## orthorhombic ordered Cd0.75Zn0.25Te0.75Se0.25 [Amm2, No. 38]
AM05 results
formation energy per atom: -0.34 eV/atom

## Y6I5Cl, two-dimensional (2D) nanosheet
DFT-PBEsol results
formation energy per atom: -1.15 eV/atom

## cubic TiCo [Pm-3m, No. 221]
MACE-MPA-0 (machine-learned potential) results
formation energy per atom: -0.39 eV/atom
observed: formation enthalpy = -82.6 kJ/mol (298 K, direct synthesis calorimetry)

## orthorhombic FePCl [Pmn21, No. 31]
DFT (LDA) results
remark: doubtful: it includes the strain energy of another functional's geometry
formation energy per atom: -0.61 eV/atom

## tetragonal CuZnCdScS4 [I-4, No. 82]
DFT-PBE results
formation energy per atom: -0.94 eV/atom

## In5GaTe4Se2, two-dimensional (2D) nanosheet
SCAN results
remark: doubtful: it includes the strain energy of another functional's geometry
formation energy per atom: -0.45 eV/atom

## chalcopyrite BeSnP2
DFT-PBEsol results
formation energy per atom: -0.23 eV/atom

## Bi2Sb2Se3TeS2 [Pm]
PBE+D3(BJ) results
formation energy per atom: -0.32 eV/atom

## orthorhombic Ge5Si [Imm2, No. 44]
PET-OMAD-S (machine-learned potential) results
formation energy per atom: 0.01 eV/atom

## La5Sn3Cl [P63/mcm]
DFT-PBEsol results
formation energy per atom: -1.09 eV/atom

## SnGeSSe [R3m]
PET-OMAD-S (machine-learned potential) results
formation energy per atom: -0.35 eV/atom

## hexagonal Ni2CuIn [P-6m2, No. 187]
DFT (LDA) results
remark: doubtful: it includes the strain energy of another functional's geometry
formation energy per atom: 0.10 eV/atom